Simulation summary

monoclinic Ag2 Ba2 O3 in C2/m | HSE06 | calculated VBM–CBM gap 3.12 eV
TlF in P4/nmm | vdW-DF3-opt2 | calculated VBM–CBM gap 2.85 eV
Hf2CoN in Cmcm | HSEsol | calculated VBM–CBM gap 0.00 eV
tetragonal Au2 Ga1 Zr1 in I4/mmm | HSE06 | calculated VBM–CBM gap 0.00 eV
rhombohedral O3 Sr1 Ti1 in R3̄, +3% biaxial strain parallel to (101̄0) | WC | calculated VBM–CBM gap 3.52 eV; vs expt.: O3 Sr1 Ti1 (perovskite): band gap 3.2 eV (n-type anode, band-gap light photon energy)
CdTiTeO6 in P312, on the lattice of MgTiTeO6 | r2SCAN | calculated VBM–CBM gap 2.62 eV
tetragonal B2 Ga1 N2 P1 in I4̄m2, pressurized to 3 GPa | HSE06 | calculated VBM–CBM gap 1.90 eV
tetragonal Hg1 Na1 Sb1 Te4 in I4̄ | GW (G0W0 from HSE06) | calculated VBM–CBM gap 1.92 eV
tetragonal Ba1 Cu1 Zr1 in P4/nmm | r2SCAN | calculated VBM–CBM gap 0.00 eV
ZrAgSn in I4mm | HISS | calculated VBM–CBM gap 0.00 eV
spinel Mg₂GeO₄ | DD-r2SCANH | calculated VBM–CBM gap 6.83 eV; vs expt.: Mg2GeO4 (spinel, Fd-3m): optical gap 5.1 eV (film, spectroscopic ellipsometry)
monoclinic Br2 O1 S1 in P2₁/m | HSE06+D3(BJ) | calculated VBM–CBM gap 3.55 eV
chalcopyrite MgGeP₂, +0.75% shear deformation between [100] and [001] | LC-ωPBE+SOC | calculated VBM–CBM gap 6.31 eV; vs expt.: unstrained MgGeP2 (sphalerite, F-43m): band gap 2.0 eV
CaO2 in Pa-3 | HSE06 | calculated VBM–CBM gap 5.80 eV
orthorhombic As1 Ba2 P1 Y2 in Imma | r2SCAN+rVV10 | calculated VBM–CBM gap 0.00 eV
Ag2CdGeS4 in I-4, +0.75% biaxial strain in the (001) plane | DD-RSH-CAM | calculated VBM–CBM gap 2.46 eV; vs expt.: unstrained Ag2CdGeS4 (orthorhombic): band gap 2.32 eV
Ba2AgCuSb2 in P-6m2 | HSE06 | calculated VBM–CBM gap 0.46 eV
2H-TaS₂, [112̄0] axis strained uniaxially by -1.5% | r2SCAN+D3(BJ)-ATM | calculated VBM–CBM gap 0.00 eV
skippenite (Bi₂Se₂Te) in R3̄m, -0.75% biaxial strain parallel to (0001) | DD-r2SCANH | calculated VBM–CBM gap 1.26 eV; vs expt.: unstrained Bi2Se2Te (alloy, R-3m): band gap 0.25 eV (ARPES at 10-80 K)
tetragonal Al1 Ge5 Ni4 Pt2 in I4/mmm | HSE06 | calculated VBM–CBM gap 0.00 eV
monoclinic Cd4 Hg2 S3 Te3 in Cm | vdW-DF3-opt1 | calculated VBM–CBM gap 0.00 eV
tetragonal Co4 Ni1 Pd1 Y6 in I4/mmm, [100] axis strained uniaxially by +2.4% | HISS | calculated VBM–CBM gap 0.00 eV
anti-Ruddlesden-Popper Sr₄Sb₂O | HSE06 | calculated VBM–CBM gap 1.56 eV
monoclinic Lu1 Nb1 O4 in C2/m | r2SCAN | calculated VBM–CBM gap 3.76 eV